When ordered AuGaSe1.5Te0.5 (space group P3m1, trigonal) is calculated with PBE+D3(BJ), the energy of formation is -0.1 eV/atom.
We ran optB88-vdW on ordered W0.5Mo0.5S0.5Se1.5 (space group Cm, monoclinic) (-2.4% biaxial strain parallel to (100)) (remark: doubtful) and found that its hole mass (harmonic mean over directions) is 0.990 m_e.
When the manganese cobalt oxide Mn5CoO8 (space group C2/m, monoclinic) is calculated with PBE+U, the largest spin moment on one atom is 4.570 μB.
We ran PBE on the Ag-Cu-Al compound AgCuAl2 (space group P4mm, tetragonal) and found that its density of states within about 0.2 eV of the Fermi level is 0.369 states/eV per atom.
When Ge2N2O (space group Cmc21) (-3% biaxial strain in the (010) plane, other dimensions held) is calculated with AM05, the mean electron mass is 0.33 m_e.
When the Ta-Al compound Ta3Al5 (space group Pmmm, orthorhombic) is calculated with PET-MAD-S 1.6 (machine-learned potential), the volume is 16 Å³/atom.
We ran PBEsol on WNb3 (space group P4/mmm) and found that its elastic Debye temperature is 246.6 K.
When SnSi2CGe2 (space group Imm2) is calculated with LDA (remark: doubtful: the gap is so narrow that the bands may be crossed or inverted), the calculated smallest direct gap is 0.637 eV.
When Hg3S2Te (space group C2, monoclinic) (+3.6% biaxial strain parallel to (100)) is calculated with PBE+D3, the energy relative to the unstrained cell is 8.173 meV/atom and the mean in-plane stress, positive in tension is 1.058 GPa.
When the cesium silver indium chloride Cs2AgInCl6 (space group Fm-3m, cubic) (cell parameters taken from Cs2AgInBr6) is calculated with PBEsol (remark: doubtful), the hole mass (harmonic mean over directions) is 0.762 m_e.
We ran PW91 on zinc-blende GaBi (-0.5% [110] uniaxial strain) and found that its density of states within about 0.2 eV of the Fermi level is 0.092 states/eV per atom.
We ran MACE-MPA-0 (machine-learned potential) on ordered Mg0.1Cd0.1Hg0.8Se (space group P3m1, trigonal) and found that its elastic constant C44 is 11.48 GPa, its Poisson's ratio (Hill average) is 0.354, its longitudinal speed of sound in a polycrystal is 2.878 km/s, its transverse speed of sound in a polycrystal is 1.369 km/s and its elastic Debye temperature is 146.6 K.
When an atomically thin sheet of MnPTe3 (in-plane ε_xx = ε_yy = +3%) is calculated with PBEsol, the net moment is 0.3 μB/atom.
When the nickel cobalt indium antimonide Ni2CoInSb (space group P3m1, trigonal) is calculated with WC, the volume is 15 Å³/atom.
We ran HSE06@PBE on WMoS4 (space group P-3m1) and found that its calculated smallest direct gap is 2.056 eV. As measured, Mo0.5W0.5S2 (alloy, P63/mmc) has a smallest direct gap of 1.86 eV (300 K, A exciton transition energy, exciton binding not added).
We ran PBEsol on the platinum palladium nickel silicide Pt2PdNiSi4 (space group Pm, monoclinic) (+1.5% biaxial strain parallel to (001)) and found that its density of states within about 0.2 eV of the Fermi level is 0.248 states/eV per atom, its energy relative to the unstrained cell is 5.157 meV/atom and its mean in-plane stress, positive in tension is 3.945 GPa.
We ran r2SCAN on the tin silicide SnSi5 (space group P3m1, trigonal) and found that its shear modulus (Hill average) is 57.08 GPa, its Young's modulus (Hill average) is 139.2 GPa, its elastic constant C11 is 163.9 GPa, its elastic constant C12 is 44.19 GPa and its elastic constant C13 is 36.97 GPa.
When the indium gallium nitride In2GaN3 (space group P-3m1, trigonal) (+2.25% biaxial strain parallel to (10-10), zero out-of-plane strain) is calculated with PET-OMAD-S (machine-learned potential), the energy relative to the unstrained cell is 14.37 meV/atom and the mean in-plane stress, positive in tension is 8.270 GPa.
We ran MACE-MPA-0 (machine-learned potential) on an atomically thin sheet of InGe2SbS5 (in-plane ε_xx = ε_yy = +1.2%) and found that its energy relative to the unstrained cell is 1.915 meV/atom and its mean in-plane stress, positive in tension is 1.742 N/m.
We ran PBE on ordered Ge0.75Si0.25O2 (space group P2/m, monoclinic) (+0.8% [001] uniaxial strain) and found that its volume is 9 Å³/atom.
When the rhenium niobium molybdenum sulfide ReNbMo2S8 (space group P-6m2, hexagonal) is calculated with PBE, the calculated band gap is 0.0 eV.
We ran SevenNet-l3i5 (machine-learned potential) on the Ti-Al compound Ti3Al5 (space group Pmmm, orthorhombic) (+1% [100] uniaxial strain) and found that its volume is 16 Å³/atom.
We ran PBEsol on the Li-Mg compound Li2Mg (space group Fd-3m, cubic) and found that its density of states within about 0.2 eV of the Fermi level is 0.532 states/eV per atom.
We ran Stillinger-Weber (force field) on ordered Cd0.5Hg0.5Te (space group P3m1, trigonal) and found that its volume is 34 Å³/atom.
We ran PET-OMat-S (machine-learned potential) on ordered TlInI0.5Cl0.5Br (space group P4mm, tetragonal) and found that its energy of formation is -0.8 eV/atom.
We ran CHGNet 0.3.0 (machine-learned potential) on hexagonal LaBr3 (-1.2% biaxial strain parallel to (0001)) and found that its volume is 32 Å³/atom. In experiments on unstrained LaBr3 (P63/m), the volume is 30.98 Å³/atom (diffraction).
When the Au-Ga compound AuGa2 (space group Fm-3m, cubic) is calculated with SevenNet-0 (machine-learned potential), the bulk modulus is 63 GPa.
When the Th-Zn compound ThZn2 (space group P6/mmm, hexagonal) (cell parameters taken from ThNi2) is calculated with rVV10 (remark: doubtful), the mean Fermi velocity is 3.434 10⁵ m/s.
When the platinum molybdenum telluride PtMoTe4 (space group P-6m2, hexagonal) is calculated with r2SCAN, the density of states within about 0.2 eV of the Fermi level is 0.407 states/eV per atom.
We ran PET-MAD-S 1.6 (machine-learned potential) on InB5P6 (space group Amm2, orthorhombic) (remark: doubtful: it includes the strain energy of another functional's geometry) and found that its energy of formation is 0.2 eV/atom.
When AgGaSeTe (space group Fmmm, orthorhombic) is calculated with PBEsol, the calculated band gap is 0.0 eV.
When ordered LuSi0.5Ge0.5 (space group Pmn21, orthorhombic) is calculated with LDA, the density of states within about 0.2 eV of the Fermi level is 0.404 states/eV per atom.